{"compound": "Ca2SnZrO6", "space_group": "Fm-3m", "method": "LDA", "remark": "doubtful: it includes the strain energy of another functional's geometry", "formation energy [eV per atom]": -3.04}
{"compound": "Al2 N3 Sc1", "space_group": "P63mc", "system": "constrained to the GaAl2N3 lattice", "method": "PBE", "mean electron effective mass [electron masses]": 0.89}
{"compound": "MgZnTe2", "space_group": "P3m1", "system": "+1.5% biaxial strain in the (11-20) plane", "method": "RPBE", "volume [Å³ per atom]": 33.7}
{"compound": "α-cesium chloride", "space_group": "Pm-3m", "system": "+1% equibiaxial strain in (001)", "method": "PBE", "volume [Å³ per atom]": 37.8, "experiment": "unstrained CsCl (Pm-3m): volume 34.84 Å³/atom (diffraction)"}
{"compound": "cuprite (cuprous oxide)", "method": "rigid-ion Morse (force field)", "lowest optical phonon at the zone centre (negative if imaginary) [cm⁻¹]": -32.35}
{"compound": "Ba2 O1 Te1", "space_group": "R-3m", "system": "under biaxial strain of +1.5% in the (11-20) plane, other dimensions fixed", "method": "PBEsol", "calculated smallest direct gap [eV]": 1.448, "experiment": "unstrained Ba2 O1 Te1 (P4/nmm): band gap 2.93 eV (single crystal, optical absorption edge)"}
{"compound": "Mo1 N6 Ti2 V3", "space_group": "P3m1", "system": "under an applied pressure of 10 GPa", "method": "PBE", "lattice constant a [Å]": 2.915, "lattice constant c [Å]": 14.61, "density [g/cm³]": 6.622, "mean distance to the nearest neighbour [Å]": 2.059, "shortest distance from V to its first shell of neighbours [Å]": 2.014, "longest distance from V to its first shell of neighbours [Å]": 2.086}
{"compound": "lonsdaleite germanium", "system": "-2.4% equibiaxial strain in (0001)", "method": "LDA", "remark": "without LO-TO splitting", "highest zone-center phonon frequency [cm⁻¹]": 307, "experiment": "unstrained Ge (4-layer polytype, P63/mmc): highest zone-centre phonon 299 cm⁻¹ (powder, Raman)"}
{"compound": "cubic perovskite CsCdF3", "space_group": "Pm-3m", "system": "-2.4% biaxial strain in the (001) plane", "method": "r2SCAN", "calculated band gap [eV]": 4.03}
{"compound": "B1 Be2 F2 O3 Rb1", "space_group": "R32", "system": "ε = -3% along [0001], all other strain components zero", "method": "HSE06@PBE", "calculated band gap [eV]": 8.10, "experiment": "unstrained B1 Be2 F2 O3 Rb1 (R32): optical gap 8.18 eV (UV absorption edge)"}
{"compound": "Ni4 Ti1 W1", "space_group": "C2/m", "system": "+2% equibiaxial strain in (010)", "method": "PBE", "longest distance from W to its first shell of neighbours [Å]": 2.689, "strain normal to the (010) plane [%]": -2.170}
{"compound": "Lu1 O8 Ta2 Y1", "space_group": "C2", "system": "-2.4% equibiaxial strain in (001)", "method": "PBE", "calculated smallest direct gap [eV]": 3.986}
{"compound": "ordered In0.8Al0.2P0.2Sb0.8", "space_group": "P4mm", "system": "under an applied pressure of 4 GPa", "method": "RPBE", "density of states within about 0.2 eV of the Fermi level [states/eV per atom]": 0.506}
{"compound": "CdTiO3 (cadmium titanate)", "space_group": "R3c", "method": "PBEsol", "lowest optical phonon at the zone centre (negative if imaginary) [cm⁻¹]": 93.10}
{"compound": "HfSnS3Se", "system": "sheet", "method": "rev-vdW-DF2", "remark": "doubtful", "work function [eV]": 6.31}
{"compound": "Ag2 Au1 Sn1", "space_group": "Fm-3m", "method": "SCAN", "calculated band gap [eV]": 0.00}